compound; space group; case; functional; remark; ω_max(Γ) [cm-1]; measured
InGaAlN3; P3m1; -; PET-OMAD-S+D3(BJ) (machine-learned potential); without LO-TO splitting; 797; -
titania-II; Pbcn; -; DFT (PBEsol); without LO-TO splitting; 804; TiO2 (P42/mnm): highest zone-centre phonon 828 cm⁻¹ (300 K, polarised Raman)
GaAlNAs; P3m1; on the lattice of GaAlNP; MACE-MPA-0 (machine-learned potential); without LO-TO splitting; 568; -
Ba2OI2; Cmmm; -; MACE-MPA-0+D3(BJ) (machine-learned potential); without LO-TO splitting; 325; -
InGa3Se4; P3m1; +2.4% uniaxial strain along [11-20]; r2SCAN+rVV10; without LO-TO splitting; 300; -
ordered Ta0.875Nb0.125C; C2/m; -; PET-OMat-S (machine-learned potential); without LO-TO splitting; 652; -
chalcopyrite AgAlSe2; I-42d; -; PBE+D4; without LO-TO splitting; 360; -
rhombohedral Sb; R-3m; +6.75% shear strain between [0001] and [1-100]; DFT-LDA; without LO-TO splitting; 137; unstrained Sb (rhombohedral beta-phase (grey arsenic type), R-3m): highest zone-centre phonon 149.2 cm⁻¹ (Raman spectroscopy)
LiI; Fm-3m; at 1 GPa; r2SCAN meta-GGA; without LO-TO splitting; 158; LiI (Fm-3m): highest zone-centre phonon 144 cm⁻¹ (film, far-infrared transmission)
LiC; Immm; under biaxial strain of +1% in the (001) plane; DFT (PBE); without LO-TO splitting; 1876; unstrained LiC (Immm): highest zone-centre phonon 1872 cm⁻¹ (powder, Raman at room temperature)
hcp elemental silver; P63/mmc; -; GFN1-xTB (tight binding); without LO-TO splitting; 160; -
TaNbCN; Pmm2; -; PET-OMat-S (machine-learned potential); without LO-TO splitting; 693; -
MnFeCo2; P2/m; -; MEAM (force field); without LO-TO splitting; 290; -
ordered PbTe0.5S0.5; R-3m; -; DFT (PBEsol); without LO-TO splitting; 170; -
lead zirconate titanate 50/50 (Pb2ZrTiO6); Pmm2; -; DFT (PBEsol); without LO-TO splitting; 714; -
BaPbO2; P4/mmm; -; DFT (PBE); without LO-TO splitting; 269; -